DFT results

| crystal | space group | system | method | mean atomic volume [A^3/atom] | experiment |
|---|---|---|---|---|---|
| NiSc | #63 | - | HSE06 | 16.3 | NiSc (Pm-3m): volume 15.94 Å³/atom (diffraction) |
| ScZrRh2 | #123 | - | LDA | 16.3 | - |
| YSc3S8 | #1 | - | r2SCAN | 20.5 | - |
| Au4Al | #12 | - | PBEsol | 16.6 | Au4Al (P213): volume 16.59 Å³/atom (diffraction) |
| Sc2IrPd | Cmmm | - | PBEsol | 16.8 | - |
| GeTiO4 | #14 | - | PBEsol | 9.9 | - |
| ScGe | #63 | ε_biax = +0.8% in the (001) plane | PET-MAD-S 1.6 (machine-learned potential) | 19.3 | - |
| BaEu4Sc | #123 | - | PET-OMat-S (machine-learned potential) | 42.2 | - |